Q: What does PBE+D3 give for SrMg3SiN4 (space group I41/a)?
A: The energy of formation is -1.10 eV/atom.

Q: What does optB88-vdW give for Pd2TiIn (space group Fm-3m)?
A: The energy of formation is -0.57 eV/atom.

Task: estimate the DFT (LDA) result for cubic CsSnCl3 (space group Pm-3m).
Answer: energy of formation -1.61 eV/atom

Task: estimate the DFT (r2SCAN) result for zircon-type ZrSiO₄.
Answer: energy of formation -3.44 eV/atom
In the lab, it shows a formation enthalpy of -2023.8 kJ/mol (zircon, 298 K).

Q: What does PBE+D3 give for lithium metagermanate (space group No. 36)?
A: The energy of formation is -2.04 eV/atom.

Q: What does r2SCAN+rVV10 give for skutterudite EuRu₄Sb₁₂?
A: The energy of formation is -0.37 eV/atom.

Task: estimate the HSE06, corrected for spin-orbit coupling result for plumbous oxide (space group No. 129).
Answer: energy of formation -0.93 eV/atom
In the lab, it shows a formation enthalpy of -219.2 kJ/mol (red form).

Task: estimate the rev-vdW-DF2 result for B33 HfPt.
Answer: energy of formation -1.14 eV/atom
Experiment gives it a formation enthalpy of -1.171 eV/atom (experimental value quoted from Gachon et al.).

Q: What does PBE0 give for Ba2Cu3O4Cl2 (space group I4/mmm)?
A: The energy of formation is -1.70 eV/atom.

Q: What does hybrid DFT (HSE06) give for orthorhombic lithium gallium disulfide?
A: The energy of formation is -1.15 eV/atom.

Task: estimate the MS2 result for lanthanum copper oxysulfide (space group No. 129).
Answer: energy of formation -2.10 eV/atom

Task: estimate the DFT (r2SCAN) result for CsGdZnTe3 (space group Cmcm).
Answer: energy of formation -1.31 eV/atom

Task: estimate the vdW-DF-cx result for B2 ruthenium monoaluminide.
Answer: energy of formation -0.62 eV/atom
When RuAl (Pm-3m) is measured, the formation enthalpy is -120 kJ/mol.

Q: What does rVV10 give for HgIn₂Te₄ (space group No. 121)?
A: The energy of formation is -0.24 eV/atom.

Task: estimate the revPBE+D3 result for vanadium oxymonochloride (space group No. 59).
Answer: energy of formation -1.71 eV/atom
Experimentally, VOCl (Pmmn) has a formation enthalpy of -138.4 kcal/mol (298 K).

Q: What does revPBE give for B1 caesium fluoride?
A: The energy of formation is -2.54 eV/atom.
In experiments on it, the formation enthalpy is -530.8 kJ/mol (B1, 298 K).

Q: What does BEEF-vdW, with its ensemble's spread give for Cu₂MnAl Heusler alloy?
A: The energy of formation is -0.16 eV/atom.

Q: What does BLYP give for VAu2 (space group Cmcm)?
A: The energy of formation is -0.05 eV/atom.

Task: estimate the optB88-vdW result for orthorhombic SrPbO3 (space group Pnma).
Answer: energy of formation -1.97 eV/atom
Experimentally, it has a formation enthalpy of -949.4 kJ/mol (powder, 298.15 K, isoperibol solution calorimetry in 6M HCl).

Task: estimate the MS2 result for titanium(III) nitride.
Answer: energy of formation -1.85 eV/atom
Experiment gives TiN (Fm-3m) a formation enthalpy of -338 kJ/mol (cubic, 298 K).

Q: What does hybrid DFT (HSE06) give for lanthanum tetraboride (space group No. 127)?
A: The energy of formation is -0.61 eV/atom.

Task: estimate the vdW-DF3-opt2 result for zinc-blende HgSe (space group F-43m).
Answer: energy of formation -0.14 eV/atom
When HgSe (F-43m) is measured, the formation enthalpy is -43.3 kJ/mol.

Q: What does HSE06+D3 give for B1 ytterbium monoarsenide?
A: The energy of formation is -1.21 eV/atom.
Experimentally, it has a formation enthalpy of -61.8 kcal/mol (NaCl structure).

Task: estimate the vdW-DF3-opt2 result for W18O49 (space group P2/m).
Answer: energy of formation -2.31 eV/atom
Experiment gives it a formation enthalpy of -13800 kJ/mol (monoclinic).